Computed values

| compound | space group | system | theory | remark | result | measured |
|---|---|---|---|---|---|---|
| CaSrHf2O6 | P4/mmm | - | SevenNet-0 (machine-learned potential) | without LO-TO splitting | highest phonon wavenumber at q = 0 (without LO–TO splitting) 836 1/cm | - |
| Pb<sub>2</sub>SnTiO<sub>6</sub> | P4/mmm | - | DFT-r2SCAN | - | V/N 12.9 Å³ per atom | - |
| Ba<sub>4</sub>Cu<sub>2</sub>O<sub>3</sub>Se<sub>3</sub> | Cm | - | HSEsol | - | calculated lowest direct band-gap energy E<sub>dir</sub> 0.930 eV | - |
| ZrW2TiSi4 | Pm | -1.5% biaxial strain in the (001) plane | DFT-PBE | - | density of states N(E) averaged over approximately E<sub>F</sub> ± 0.2 eV 0.695 states/eV per atom; E<sub>strained</sub> − E<sub>unstrained</sub> 6.672 meV/atom; average in-plane normal stress (+ tensile, − compressive) -4.601 GPa | - |
| Pt | Im-3m | - | DFT-PBEsol | - | density of states N(E) averaged over approximately E<sub>F</sub> ± 0.2 eV 1.001 states/eV per atom; average v<sub>F</sub> 6.576 10⁵ m/s | - |
| RuFeO<sub>3</sub> | R3m | - | DFT-PBE | - | ρ<sub>calc</sub> 5.297 g/cm^3; mean nearest-neighbor separation 1.902 angstrom; lattice parameter along the a axis 5.467 angstrom; lattice parameter c 7.445 angstrom; average nearest-neighbor distance at the 3-coordinate Ru site 1.901 angstrom | - |
| BaCl<sub>2</sub> | Pnma | - | PET-OMat-S+D3(BJ) (machine-learned potential) | - | min. optical phonon freq. at Γ (imag. as negative) 33.77 1/cm | - |
| LiW<sub>2</sub>O<sub>4</sub> | Fd-3m | at 9 GPa | DFT (LDA) | - | density of states N(E) averaged over approximately E<sub>F</sub> ± 0.4 eV 0.368 states/eV per atom | - |
| ZrRuNiSi<sub>2</sub> | I-4m2 | - | DFT-PBE | - | ρλ product along [001] 8.937 10⁻¹⁶ Ω m² | - |
| SrPbFe4O6 | Cmmm | - | DFT-PBE | - | V/N 14.2 Å³ per atom | - |
| WTiO4 | P-4m2 | - | DFT-PBEsol | - | net magnetic moment μ 0.06 μB per atom | - |
| Zn2TiSnO6 | R3 | on the lattice of Cd2TiSnO6 | DFT-PBEsol | - | mean nearest-neighbor separation 1.967 angstrom; average nearest-neighbor distance at the 6-coordinate Zn site 2.354 angstrom | - |
| TiSiC<sub>2</sub> | P3m1 | - | DFT-r2SCAN | doubtful | CBM effective mass 0.93 mₑ | - |
| LuScTaNbO<sub>8</sub> | P2 | +1.5% biaxial strain in the (010) plane | DFT-PBEsol | - | CBM effective mass 3.48 mₑ | - |
| Mo2Se3Te | P3m1 | -1.5% biaxial strain in the (0001) plane | PBE+D3(BJ) | - | out-of-plane strain normal to (0001) 0.642 % | - |
| Cu<sub>2</sub>Co<sub>3</sub>Ni<sub>3</sub> | R-3m | at 20 GPa | DFT-PBE | - | relative volume change -8.620 % | - |
| HfMoN<sub>2</sub> | P-6m2 | - | revPBE | doubtful: the average over energy may be far from the value at the Fermi level itself, and can even change the other way | density of states N(E) averaged over approximately E<sub>F</sub> ± 0.2 eV 0.630 states/eV per atom | - |
| LaYTe<sub>6</sub> | Amm2 | - | r²SCAN+rVV10 | doubtful | density of states N(E) averaged over approximately E<sub>F</sub> ± 0.2 eV 0.215 states/eV per atom | - |
| Na2HgO2 | I4/mmm | - | DFT-PBE | - | V/N 16.2 Å³ per atom | volume 15.58 Å³/atom (diffraction) |
| CuMn<sub>4</sub>AlSe<sub>8</sub> | F-43m | - | PET-OMat-S (machine-learned potential) | - | V/N 21.4 Å³ per atom | - |
| SnGe<sub>3</sub>Se<sub>3</sub>Te | Pm | +5.4% shear strain between [100] and [010] | HSE06@PBE | - | calculated band-gap energy 0.55 eV | - |
| MgZn4S3Se2 | R3m | - | rSCAN | doubtful: it includes the strain energy of another functional's geometry | formation enthalpy -1.05 eV/atom | - |
| 1T-HfS2 | P-3m1 | -0.5% biaxial strain in the (0001) plane | GLLB-SC | - | calculated band-gap energy 1.77 eV | unstrained HfS2 (P-3m1): band gap 1.7 eV |
| romarchite (SnO) | - | - | rVV10 | - | bulk modulus 39 GPa | bulk modulus 35 GPa (powder, energy-dispersive X-ray diffraction under pressure) |
| Ni<sub>4</sub>TiSnO<sub>8</sub> | F-43m | - | DFT-PBEsol | not the ground state | formation enthalpy -1.35 eV/atom | - |
| ordered PtGe<sub>0.25</sub>Si<sub>0.75</sub> | Pmn2<sub>1</sub> | +3.6% biaxial strain in the (010) plane, other dimensions held | DFT-PBEsol | - | calculated band-gap energy 0.00 eV | - |
| ordered Mg<sub>0.5</sub>Zn<sub>0.5</sub>O | P3m1 | +1.6% uniaxial strain along [0001], other dimensions held | DFT-PBE | without LO-TO splitting | highest phonon wavenumber at q = 0 (without LO–TO splitting) 507 1/cm | - |
| Ba<sub>2</sub>GaVO<sub>6</sub> | Fm-3m | - | PBE+U | - | formation enthalpy -2.73 eV/atom | - |
| LaNi<sub>3</sub>Pb<sub>2</sub> | P6/mmm | - | PET-OMat-S (machine-learned potential) | - | VRH shear modulus G 33.11 GPa; Hill-averaged Young's modulus 88.02 GPa; single-crystal elastic constant C11 117.4 GPa; single-crystal elastic constant C12 58.33 GPa; single-crystal elastic constant C13 65.78 GPa; single-crystal elastic constant C33 173.1 GPa | - |
| MnAs | F-43m | - | DFT-PBEsol | - | formation enthalpy 0.34 eV/atom | MnAs (kaneite, P63/mmc): formation enthalpy -57.3 kJ/mol (single crystal, 298.15 K) |
| Sn2SiS4 | P21/c | +4.5% uniaxial strain along [010], other dimensions held | DFT (LDA) | - | calculated band-gap energy 1.82 eV | unstrained Sn2SiS4 (monoclinic, P21/c): band gap 2.0 eV |
| ZrNbN<sub>2</sub> | P-3m1 | - | PET-MAD-S 1.6 (machine-learned potential) | - | speed of sound (shear waves, polycrystal) 3.663 km s⁻¹; Θ<sub>D</sub> (elastic) 540.3 K | - |